First-principles data

Q: What does PBEsol give for KTaO3 in Pm-3m (+1% biaxial strain in the (001) plane)?
A: The atomic volume is 12.9 Å3/atom.
In the lab, unstrained KTaO3 (Pm-3m) shows a volume of 12.69 Å³/atom (298 K, diffraction).

Task: estimate the PBEsol result for blue gold (AuIn2) (at 2 GPa).
Answer: unit-cell edge length a 6.470 Å, mass per unit volume 10.46 g/cc, nearest-neighbor distance averaged over all atoms 2.802 Å, shortest In–neighbor distance in the first coordination shell 2.802 Å, first-shell In bond distance (max.) 2.802 Å and relative volume change -2.443 %
In experiments on AuIn2 (C1 (fluorite or antifluorite type), Fm-3m) at ambient pressure, a = 6.5 Å. In experiments on AuIn2 (Fm-3m) at ambient pressure, the density is 10.3 g/cm³.

Task: estimate the PBE result for Si3NbN4 in No. 221.
Answer: ΔE_f 0.18 eV/atom

Task: estimate the LDA result for ScCo2Si2 in I4/mmm.
Answer: atomic volume 13.0 Å3/atom

Task: estimate the r²SCAN+rVV10 result for Sr2PdO3 in Immm (remark: doubtful: it includes the strain energy of another functional's geometry).
Answer: ΔE_f -2.37 eV/atom

Q: What does PET-MAD-S 1.6 (machine-learned potential) give for Cu3TaS4 (copper tantalum sulfide) in No. 121?
A: The arithmetic mean of the Voigt and Reuss shear moduli is 20.10 GPa, the Young's modulus (Voigt–Reuss–Hill average) is 55.78 GPa, the elastic stiffness constant C11 is 100.2 GPa, the elastic stiffness constant C12 is 74.27 GPa, the elastic stiffness constant C13 is 73.35 GPa and the elastic stiffness constant C33 is 100.3 GPa.

Q: What does PBE+D3 give for fluorite CaF2 (+0.5% uniaxial strain parallel to [001])?
A: The atomic volume is 13.8 Å3/atom.
When unstrained CaF2 (Fm-3m) is measured, the volume is 13.50 Å³/atom (100 K, diffraction).

Task: estimate the RPBE result for AlB2-type ZrB2 (at 5 GPa).
Answer: c-axis resistivity scaling figure of merit (ρ_0λ) 23.70 10⁻¹⁶ Ω m²